DFT results

ScTi2VO6 (No. 146); HSE06 (remark: doubtful); largest local magnetic moment (spin contribution): 2.448 Bohr magnetons
TiCr2S6 (C2/m), +1.5% uniaxial strain along [010]; rVV10; theoretical Eg: 0.0 eV
C10H12N4O5S (No. 1); rVV10; volume per atom: 9 A^3/atom; vs measured: volume = 9.57 Å³/atom (293 K, diffraction)
As4Se2S3 (No. 15), under uniaxial strain of -2.4% in the [100] direction; revPBE0; theoretical Eg: 2.0 eV
Cd4HgS4Te (No. 8); r²SCAN0; theoretical minimum direct energy gap: 1.871 eV
Ga2Al3AsSb4 (No. 8), under uniaxial strain of +1% in the [010] direction; r2SCAN (remark: doubtful); electron band mass: 0.09 m0
C14H14N4O4 (P-1), +1.5% biaxial strain in the (001) plane; r²SCAN+rVV10; E_strain: 0.242 meV atom⁻¹; ⟨σ∥⟩ (tension positive): 0.249 GPa
In3Se2S (No. 156); optB88-vdW; theoretical Eg: 0.6 eV
WNi4 (I4/m), +2.4% uniaxial strain along [110]; PET-OMat-S (machine-learned potential); E_strain: 3.803 meV atom⁻¹; uniaxial stress (tension positive): 4.437 GPa
Ba2MnAl2O6 (R-3m); PBEsol+DMFT; maximum dynamically screened moment of a d shell in the paramagnetic state: 4.797 Bohr magnetons; largest instantaneous d-electron local moment: 4.818 Bohr magnetons
SrCu2O2 (No. 141), under uniaxial strain of +1.5% in the [110] direction; HSE06; theoretical minimum direct energy gap: 3.228 eV; hole effective mass (harmonic mean over directions): 0.848 m0; E_strain: 0.478 meV atom⁻¹; uniaxial stress (tension positive): 0.819 GPa; vs measured: SrCu2O2 (I41/amd): band gap = 3.2 eV (p-type)
D019 MoCo3, under uniaxial strain of -1% in the [1-100] direction; PBEsol; D(E) averaged from about 0.2 eV below to about 0.2 eV above EF: 0.840 states/eV per atom; spin polarization near EF: 1.01 %; largest local magnetic moment (spin contribution): 0.315 Bohr magnetons; E_strain: 1.464 meV atom⁻¹; uniaxial stress (tension positive): -4.155 GPa
LiBa2RuO6 (No. 139), constrained to the LiSr2RuO6 lattice; SevenNet-0 (machine-learned potential); bulk modulus B: 157 GPa
BaP2HfO6 (No. 148); PBEsol; bulk modulus B: 68 GPa
SnAl2GeP4 (Fmm2); HSE06; theoretical Eg: 0.0 eV
Ba2CdReO6 (Fm-3m); r2SCAN; volume per atom: 15 A^3/atom